DFT results

When AlSb (F-43m) (biaxial ε∥ = -3%, (001) plane) is calculated with LDA, the static dielectric constant is 13. When unstrained AlSb (zincblende, F-43m) is measured, the static permittivity is 11. When Y₃Ga₈ (Immm) (using the Ca₃Ga₈ cell parameters) is calculated with r2SCAN, the density of states within about 0.4 eV of the Fermi level is 0.290 states/eV per atom. When ordered Sn₀.₅Si₀.₅O₂ (Cmmm) is calculated with HSE06, the calculated smallest direct gap is 3.594 eV. When AgHgIn₆ (P-6m2) (biaxial ε∥ = -1.5%, (0001) plane) is calculated with PBE, the volume is 25 Å³ per atom. When ZrGeO₄ (P-4m2) is calculated with GLLB-SC, the calculated smallest direct gap is 2.861 eV. When Pb₃C₂Ge (I-4m2) is calculated with revPBE (remark: doubtful: it includes the strain energy of another functional's geometry), the formation energy is 1.2 eV per atom. When a sheet of GeBiInTe₄ (-1% equibiaxial in-plane strain) is calculated with PBE, the mean electron effective mass is 0.24 electron masses. We ran PET-OMat-S (machine-learned potential) on ordered Bi₂S₁.₅Te₁.₅ (Immm) (pressurized to 2 GPa) and found that its volume is 29 Å³ per atom. We ran LDA on ZrCoP (F-43m) and found that its elastic constant C44 is 87.72 GPa, its Poisson's ratio (Hill average) is 0.289, its longitudinal speed of sound in a polycrystal is 6.850 km/s, its transverse speed of sound in a polycrystal is 3.734 km/s and its elastic Debye temperature is 507.5 K. When TiS₂ (P-3m1) (using the ZrS₂ cell parameters) is calculated with optB88-vdW, the calculated band gap is 0.3 eV. As measured, unstrained TiS2 (C6 (CdI2 type), P-3m1) has an optical gap of 0.7 eV (298 K, near-stoichiometric, slightly Ti-rich). We ran rSCAN on Ga4Al3Sb7 (R3m) and found that its mean electron effective mass is 0.05 electron masses. When Fe₃Co₂Ni₂ (Cm) ((010)-plane biaxial strain: +4.5%, cell clamped out of plane) is calculated with PBEsol, the density of states at the Fermi level is 1.188 states/eV per atom, the spin polarisation near the Fermi level is -74.04 %, the largest spin moment on one atom is 2.734 μB, the energy relative to the unstrained cell is 59.76 meV/atom and the mean in-plane stress, positive in tension is 17.15 GPa. We ran PBE on Sr₂TiRuO₆ (P4/mmm) (biaxial ε∥ = +1.5%, (001) plane) and found that its density of states within about 0.2 eV of the Fermi level is 0.358 states/eV per atom, its energy relative to the unstrained cell is 5.614 meV/atom and its mean in-plane stress, positive in tension is 4.924 GPa. When BiSbNb₂Cl₁₆ (C2) (ε = +3% along [010], all other strain components zero) is calculated with PBE+D3(BJ), the mean distance to the nearest neighbour is 2.386 Å, the shortest distance from Sb to its first shell of neighbours is 2.377 Å and the longest distance from Sb to its first shell of neighbours is 2.377 Å. We ran PBEsol on a sheet of Ta₂GeO₂ and found that its density of states within about 0.2 eV of the Fermi level is 0.581 states/eV per atom. When TaVN₂ (Imm2) is calculated with PBE, the elastic Debye temperature is 711.6 K. We ran PBE on TiB (Pnma) and found that its volume is 11 Å³ per atom. Experiment gives TiB (Pnma) a volume of 10.67 Å³/atom (diffraction). When Sr₂Pb₂O₃S (Fmm2) (biaxial ε∥ = -0.8%, (001) plane) is calculated with rev-vdW-DF2, the energy relative to the unstrained cell is 0.733 meV/atom and the mean in-plane stress, positive in tension is -0.635 GPa. When orthorhombic Ba₂In₂O₅ (+1% uniaxial deformation along [100]) is calculated with PBEsol, the lattice constant a is 16.69 Å, the lattice constant b is 6.112 Å, the lattice constant c is 5.941 Å, the density is 6.403 g/cm³, the mean distance to the nearest neighbour is 2.210 Å and the shortest distance from In to its first shell of neighbours is 2.049 Å. Experiment gives Ba2In2O5 (Ima2) a = 16.754, b = 6.105, c = 5.973 Å (diffraction, on the paper's own axes). When InAl₅ (C2/m) is calculated with PBE, the lattice constant a is 5.078 Å, the lattice constant b is 9.094 Å, the lattice constant c is 5.000 Å, the density is 3.766 g/cm³, the mean distance to the nearest neighbour is 2.887 Å and the β of the conventional cell is 107.5 °. When EuRu₂C₂ (Fddd) is calculated with PBE+U, the net magnetic moment is 1.4 μB per atom. We ran PBEsol on ZnGePAs (P3m1) and found that its density is 4.776 g/cm³, its mean distance to the nearest neighbour is 2.346 Å, its lattice constant a is 3.902 Å, its lattice constant c is 6.433 Å and its mean distance from the Ge site to its 4 nearest neighbours is 2.449 Å. We ran LAK on CoCu (R-3m) and found that its volume is 12 Å³ per atom. We ran PBE0 on BaZrGe₂O₇ (Imma) and found that its calculated smallest direct gap is 4.727 eV.